Crystal	Space group	Case	Theory	Remark	Result	expt.
ordered Ge₀.₂₅Si₀.₇₅O₂	Immm, no. 71	Ag substituting for Si (site 1 of 2), 1 in 9	MACE-MPA-0 (machine-learned potential)	-	substitution energy 10.10 eV	-
scandium aluminum indium oxide (ScAlIn₂O₆)	R3, no. 146	Sn substituting for Al, 1 in 4	GGA-PBEsol	-	lattice constant a 5.350 Å; lattice constant c 14.14 Å; mean distance from the doped site to its 6 nearest neighbours 2.096 Å; change in volume per atom 3.397 %	-
yttrium scandium aluminum nitride (Y₂ScAl₃N₆)	C2/m, no. 12	-	PET-MAD-S 1.6 (machine-learned potential)	-	bulk modulus 191 GPa	-
orthorhombic PdGe	-	neutral N interstitial defect, 32-atom cell	GGA-PBEsol	-	largest shift of a host atom 0.503 Å	-
ordered Si₀.₅Ge₀.₅	P1, no. 1	As substituting for Ge (site 4 of 4), 1 in 16	PET-OMAD-S (machine-learned potential)	-	substitution energy 0.39 eV	-
GaAlSb2	R3m	-	DFT-LDA	-	lattice constant a 4.311 Å; lattice constant c 21.11 Å	-
zirconium tin sulfide (ZrSnS₄)	P3̄m1, no. 164	vanadium substituting for Zr, 1 in 4	HSE	-	calculated widest gap near the Fermi level 0.789 eV; calculated gap between filled and empty levels 0.000 eV; net spin moment of the cell 1 μB; largest spin moment on one atom 1.409 μB	-
cadmium manganese oxide (Cd₂Mn₃O₈)	P6₃mc, no. 186	-	GGA-PBE	-	lattice constant a 5.906 Å; lattice constant c 10.36 Å	-
In₄TeSe₂S	Cm, no. 8	-	r²SCAN+D3(BJ)	-	lattice constant a 17.28 Å; lattice constant b 4.062 Å; lattice constant c 7.020 Å; density 5.294 g/cm³; mean distance to the nearest neighbour 2.629 Å; β of the conventional cell 98.39 °	-
lutetium aluminum gallium oxide (Lu₄AlGa₃O₁₂)	R3, no. 146	-	MS2	doubtful: it includes the strain energy of another functional's geometry	formation energy -2.97 eV/atom	-
C54-TiSi₂	-	(001) surface, 10.7 Å film	GGA-PBEsol	-	work function 3.56 eV	TiSi2 (Fddd): work function 4.1 eV
Nb₂Li₁₆N₈O	R3̄, no. 148	neutral F interstitial defect, 27-atom cell	GGA-PBE	-	largest shift of a host atom 0.173 Å	-
intermetallic SrLi₃	Fm3̄m, no. 225	-	GGA-PBEsol	doubtful	Drude plasma energy (mean over directions) 4.791 eV	-
Sb₂SeTe₂	Pm, no. 6	(010) surface, 14.7 Å film	rSCAN	doubtful: it includes the strain energy of another functional's geometry	surface energy 0.31 J/m2	-
indium vanadium oxide (InVO₃)	Pnma, no. 62	-	SevenNet-0 (machine-learned potential)	-	volume 11.5 Å³/atom	-
In3PbAl8	P-3m1	-	GGA-PBE	doubtful: the cell and its end members may not have kept one structure	energy of mixing from InAl2 and PbAl2 in the P-3m1 structure 8.180 meV/atom	-
CuPt-ordered In₀.₅Al₀.₅P	R3m, no. 160	(112̄0) surface, 8.1 Å film	GGA-PBE	-	calculated band gap 1.52 eV	In0.5Al0.5P (alloy, F-43m): smallest direct gap 2.69 eV (film, 5 K)
Si₆C₃Sn₂Ge	Cm, no. 8	-	r²SCAN	-	calculated band gap 0.00 eV	-
SnSSe	-	F substituting for S in a sheet, 25% F	GGA-PBE	doubtful	work function 5.05 eV	-
NiCoGeSi	P2₁, no. 4	-	GGA-PBE	-	lattice constant a 4.559 Å; lattice constant b 4.582 Å; lattice constant c 4.578 Å; density 7.585 g/cm³; mean distance to the nearest neighbour 2.351 Å; β of the conventional cell 90.93 °	-
Ba2CuO2Te	P4/mmm	neutral Te vacancy, 24-atom cell	PBE+D3(BJ)	-	density of states within about 0.4 eV of the Fermi level 0.174 states/eV per atom	-
HfY₂GeO₇	Cm, no. 8	(010) surface, 9.3 Å film	GGA-PBEsol	-	calculated band gap 3.70 eV	-
alpha-SnS	Pnma	(010) surface, 8.0 Å film	GGA-PBE	-	electron affinity 4.01 eV	SnS (Pnma): electron affinity 3.65 eV (single crystal, 300 K, XPS and IPES)
ordered Sn₀.₄Ge₀.₆	C2/m, no. 12	(100) surface, 12.5 Å film, hydrogen-capped	vdW-DF-C09	-	ionization energy 4.50 eV	-
cadmium zinc tin oxide (CdZn₃Sn₂O₈)	Imm2, no. 44	neutral antisite Cd on the Sn sublattice, 28-atom cell	GGA-PBEsol	-	mean outward shift of the defect site's first shell of neighbours 0.133 Å; largest shift of a host atom 0.189 Å	-
intermetallic Fe₂PtNi	Pmmm, no. 47	(110) surface, 6.3 Å film	GGA-PBEsol	-	work function 5.11 eV	-
WC-type NbN	P6̄m2, no. 187	(112̄0) surface, 8.8 Å film	GGA-PBEsol	-	mean distance to the nearest neighbour 2.141 Å; distance between the film's outermost nuclei 7.148 Å; shortest distance between two atoms 2.045 Å	-
ordered Ta₀.₅Nb₀.₅C	P6̄m2, no. 187	-	GGA-PBE	-	density of states within about 0.2 eV of the Fermi level 0.798 states/eV per atom; mean Fermi velocity 3.429 10⁵ m/s	-
ZB GaAs	-	(110) surface, 4.0 Å film	DFT-LDA	-	ionization energy 5.35 eV	ionisation energy 5.56 eV (single crystal, (110) face, cleaved surface, photoelectric yield)
trirutile-type Ta₂MgO₆	-	(001) surface, 4.6 Å film	PBE0@PBE	-	ionization energy 9.00 eV	-
barium magnesium zinc silicide (BaMg₂Zn₂Si₃)	P4̄m2, no. 115	neutral antisite Si on the Mg sublattice, 32-atom cell, from the pure elements	GGA-PBEsol	-	formation energy 0.63 eV	-
potassium lithium tantalum oxide (KLiTa₂O₆)	R3, no. 146	-	GGA-PBE	-	density 6.486 g/cm³; mean distance to the nearest neighbour 2.024 Å; lattice constant a 5.632 Å; lattice constant c 14.09 Å; mean distance from Ta to its 3 nearest neighbours 1.927 Å	-